Calculated properties

| formula | symmetry | system | method | result | expt. |
|---|---|---|---|---|---|
| Pt$_2$Te | P6$_3$/mmc | - | DFT (r2SCAN) | volume 19.6 Å³ per atom | - |
| RhNaSe$_2$ | P$\bar{3}$m1 | - | hybrid DFT (HSE06) | computed direct gap E$_g$^dir 1.81 eV; computed SOC-corrected band gap 1.49 eV | - |
| In$_3$Y$_7$N$_2$ | Cmmm | - | r2SCAN+rVV10 | magnetization M 0.00 μB per atom | - |
| BiBa$_2$Sb$_2$ | Immm | - | r2SCAN+rVV10 | volume 36.6 Å³ per atom | volume = 36.55 Å³/atom (293 K, diffraction) |
| Ti$_3$S | Cmcm | (131) facet | DFT (r2SCAN) | E$_{vac}$ − E$_F$ 3.46 eV | - |
| V$_2$BiYO$_8$ | I$\bar{4}$m2 | - | DFT (r2SCAN) | magnetization M 0.00 μB per atom | - |
| Ag5Al4 | P-1 | (11-2) surface | DFT (r2SCAN) | E$_{vac}$ − E$_F$ 4.56 eV | - |
| Si$_2$Te | Pmmn | - | DFT (r2SCAN) | volume 26.2 Å³ per atom | - |